DFT results

learned potential, on a structure that it relaxed and DFT didn't gives the (001) surface plane of Ti₃O₅ (trititanium pentoxide) [C2/m, monoclinic] (slab: large) a MLIP adsorption energy of H (MLIP-relaxed structure, no DFT relaxation) of 0.286 eV.

DFT (LDA) predicts that B31 nickel monosilicide has a magnetization M of 0.0 Bohr magnetons per atom.

DFT-r2SCAN gives the Clᵢ defect in Y₄CoGa₁₂ [Im3̄m, cubic] (remark: with the framework broken) a Cl–host binding energy for a single guest atom of -1.03 eV.

DFT-r2SCAN gives the CaTi₂SnO₆ (210) surface [Pmc2₁, orthorhombic] a surface energy per unit area of 0.8 J/m².

DFT-r2SCAN gives the (010) surface of Hf2CuGe4 [Cmcm] (slab: large) a F adsorption energy (r2SCAN) of -1.157 eV.

When Zr5Pb3 (P63/mcm) is measured, the formation enthalpy is -404 kJ/mol, or -0.524 eV per atom (give or take 0.032, by direct synthesis calorimetry). DFT-PBEsol gives Zr₅Pb₃ [P6₃/mcm, hexagonal] a formation energy of -0.3 eV/atom.

r2SCAN+rVV10 gives the V_S⁰ defect in Pb₅Bi₂S₈ [P3̄m1, trigonal] (sulfur chemical potential at its upper limit) a defect formation energy of 1.9 eV.

DFT-r2SCAN predicts that Ti₂Mn₃Ge [R3̄m, rhombohedral] has a weighted surface energy of the Wulff shape of 1.76 J/m², an equilibrium morphology flatness of 1, a crystal elongation from the Wulff construction of 1.08, a Wadell sphericity of the Wulff polyhedron of 0.96 and a ΔE_f (5 nm particle) of -0.076 eV/atom.

HSEsol gives ordered SrHg₀.₈₇₅Zn₀.₁₂₅S₂ [P1̄, triclinic] an atomic volume of 30 Å³ per atom.

DFT-r2SCAN gives K₂CuCl₃ (potassium trichlorocuprate(I)) [Pnma, orthorhombic] a theoretical band-gap energy of 2.6 eV.

DFT-r2SCAN gives La₁₇Sc₆CrO₃₆ [P1, triclinic] (remark: the magnetic order is undecided) a highest magnetic moment on any atom of 2.36 Bohr magnetons, a spontaneous magnetization of 0.04 T and an energetic preference for ferromagnetism over the lowest-lying alternative ordering of 0.0 meV per magnetic atom.

a search for surface states (r2SCAN) gives CaZn₂As₂ [P3̄m1, trigonal] (remark: may differ on a face or cut of like energy) a theoretical extent of unoccupied surface states into the band gap of 0.00 eV, a theoretical extent of occupied surface states into the band gap of 0.00 eV and a theoretical part of the energy gap E_g taken up by surface states of 0.00 eV.

DFT-HSE06 predicts that La₄PtTe₃ [Cmmm, orthorhombic] has an atomic volume of 33 Å³ per atom.

DFT-r2SCAN predicts that YbY₁₅Pt₁₆P₁₆ [Fmm2, orthorhombic] has a formation energy of -1.5 eV/atom.

DFT-r2SCAN predicts that CuAlSeS [Cc, monoclinic] has a crystal density of 4.20 g/cm³, a ΔE vs. competing phases of 5 meV per atom and a cohesive energy (E_coh) of 4.10 eV/atom.

DFT-r2SCAN gives tantalum dissolved at low concentration in α-divanadium carbide an enthalpy of solution of Ta of -0.04 eV, a heat of solution of tantalum at its solubility limit of 0.46 eV and a relaxation volume of the Ta solute of 4.9 Å^3.

DFT-r2SCAN predicts that the Cu₂HgSiSe₂S₂ (110) surface [C2, monoclinic] has a surface energy per unit area of 0.4 J/m².

DFT-r2SCAN gives Li₄Sr₃P₄ [Immm, orthorhombic] a crystal density of 3.13 g/cm³, a ΔE vs. competing phases of -12 meV per atom and a cohesive energy (E_coh) of 3.38 eV/atom.

r2SCAN+rVV10 gives Sr₂HgSe₃ [Cc, monoclinic] a K_0 of 37 GPa.

HSE06+D3 predicts that MgSb₂Te₄ [R3̄m, rhombohedral] has a theoretical band-gap energy of 0.5 eV.

DFT-r2SCAN gives Ba₂ThO₄ [Pbca, orthorhombic] a formation energy of -3.4 eV/atom.

DFT-r2SCAN gives Ca3CdO4 [Cmmm] a magnetization M of 0.0 Bohr magnetons per atom.

DFT-r2SCAN gives selenium dissolved at low concentration in rock-salt niobium(IV) carbide [Fm3̄m, cubic] a C-site substitutional solution enthalpy of Se of 2.64 eV, an enthalpy of solution of Se substituting for C at the solubility limit of 3.65 eV and a ΔV per Se-for-C substitution of 14.3 Å^3.

DFT-r2SCAN gives MnPdSb6 [C2/m] a crystal density of 6.89 g/cm³, a ΔE vs. competing phases of 22 meV per atom, a cohesive energy (E_coh) of 2.99 eV/atom and a DOS at the Fermi level of 0.43 per eV per atom.